{"formula": "LiMgCuAl", "sg": "F4̄3m", "xc": "r2SCAN meta-GGA", "cell volume per atom [Å^3/atom]": 14.6}
{"formula": "Y₂NiInSn₅", "sg": "Amm2", "xc": "r2SCAN meta-GGA", "cell volume per atom [Å^3/atom]": 24.7}
{"formula": "LaSb₃Se₆", "sg": "P2₁/m", "xc": "r²SCAN+rVV10", "cell volume per atom [Å^3/atom]": 28.9}
{"formula": "Y₃U₂O₁₀", "sg": "C2/m", "xc": "r²SCAN+rVV10", "cell volume per atom [Å^3/atom]": 12.5}
{"formula": "P₄Se₄", "sg": "P2₁/c", "xc": "r²SCAN+rVV10", "cell volume per atom [Å^3/atom]": 25.0}
{"formula": "Sn₂SiS₆", "sg": "Ibam", "xc": "r²SCAN+rVV10", "cell volume per atom [Å^3/atom]": 26.8}
{"formula": "Lu₇Y₈CuO₁₆(O₂)₈", "sg": "P1", "xc": "r2SCAN meta-GGA", "cell volume per atom [Å^3/atom]": 12.5}
{"formula": "CoTaTe₂", "sg": "P2₁/c", "xc": "r²SCAN+rVV10", "cell volume per atom [Å^3/atom]": 22.8, "lab value": "volume = 22.21 Å³/atom (298 K, diffraction)"}
{"formula": "Zn₂SnO₄ (zinc orthostannate)", "sg": "Pbam", "xc": "r²SCAN+rVV10", "cell volume per atom [Å^3/atom]": 11.4}
{"formula": "BiMn₂O₆", "sg": "P3̄1m", "xc": "r2SCAN meta-GGA", "cell volume per atom [Å^3/atom]": 11.1}
{"formula": "Rh₄C", "sg": "R3̄m", "case": "spin polarization neglected", "xc": "r2SCAN meta-GGA", "cell volume per atom [Å^3/atom]": 12.5}
{"formula": "Sc32MgSb31", "sg": "Im-3m", "xc": "r2SCAN meta-GGA", "cell volume per atom [Å^3/atom]": 23.7}
{"formula": "K2BaMg(PO4)2", "sg": "P-3m1", "xc": "HSE06 hybrid DFT", "cell volume per atom [Å^3/atom]": 13.3}
{"formula": "HgZnO₂", "sg": "R3̄m", "case": "spin polarization neglected", "xc": "r²SCANh", "cell volume per atom [Å^3/atom]": 13.4}
{"formula": "Ca₃La₂Ag₂ZrF₁₈", "sg": "P3", "case": "spin polarization neglected", "xc": "PBE0", "cell volume per atom [Å^3/atom]": 13.9}
{"formula": "YNb₄S₈", "sg": "P6₃/mmc", "xc": "r2SCAN meta-GGA", "cell volume per atom [Å^3/atom]": 20.7}
{"formula": "CaZn₁₀Al₂", "sg": "Fmmm", "xc": "r2SCAN meta-GGA", "cell volume per atom [Å^3/atom]": 15.7}
{"formula": "GaAl₃N₄", "sg": "Pm", "xc": "r²SCAN+rVV10", "cell volume per atom [Å^3/atom]": 10.6}
{"formula": "Ag2CdSnSe3S", "sg": "Cm", "xc": "r²SCAN+rVV10", "cell volume per atom [Å^3/atom]": 26.6}
{"formula": "La₅RuTe₄", "sg": "I4/m", "xc": "r2SCAN meta-GGA", "cell volume per atom [Å^3/atom]": 33.6}
{"formula": "LaWBO₆", "sg": "P2₁", "xc": "r²SCAN+rVV10", "cell volume per atom [Å^3/atom]": 12.7}
{"formula": "LaMnFeGe₂", "sg": "I4̄m2", "xc": "r2SCAN meta-GGA", "cell volume per atom [Å^3/atom]": 18.9}
{"formula": "NaNd(SO₄)₂", "sg": "P1̄", "xc": "r2SCAN meta-GGA", "cell volume per atom [Å^3/atom]": 12.8, "lab value": "volume = 13.00 Å³/atom (diffraction)"}
{"formula": "Sc₅SiTe₄", "sg": "I4/m", "xc": "r²SCAN+rVV10", "cell volume per atom [Å^3/atom]": 24.4}
{"formula": "Mg3Ta2O8", "sg": "R-3m", "xc": "r2SCAN meta-GGA", "cell volume per atom [Å^3/atom]": 12.0}
{"formula": "Cu2HgGeSe2S2", "sg": "C2", "xc": "r2SCAN meta-GGA", "cell volume per atom [Å^3/atom]": 21.5}
{"formula": "rhombohedral CuTi₂S₄", "xc": "r2SCAN meta-GGA", "cell volume per atom [Å^3/atom]": 17.6, "lab value": "volume = 17.72 Å³/atom (293 K, diffraction)"}
{"formula": "Sn4SbTe7", "sg": "P-3m1", "xc": "vdW-DF3-opt2", "cell volume per atom [Å^3/atom]": 32.0}
{"formula": "Mg4ZnSe5", "sg": "P21", "xc": "r²SCAN+rVV10", "cell volume per atom [Å^3/atom]": 25.3}
{"formula": "AgCuCdSnSe4", "sg": "I-4", "xc": "HSE06 hybrid DFT", "cell volume per atom [Å^3/atom]": 26.5}
{"formula": "Ca₁₈Ga₁₇BSe₁₈S₂₇", "sg": "P3m1", "xc": "vdW-DF-cx", "cell volume per atom [Å^3/atom]": 23.7}
{"formula": "AgMg₂InTe₄", "sg": "I4̄2m", "xc": "DFT (PBEsol)", "cell volume per atom [Å^3/atom]": 33.2}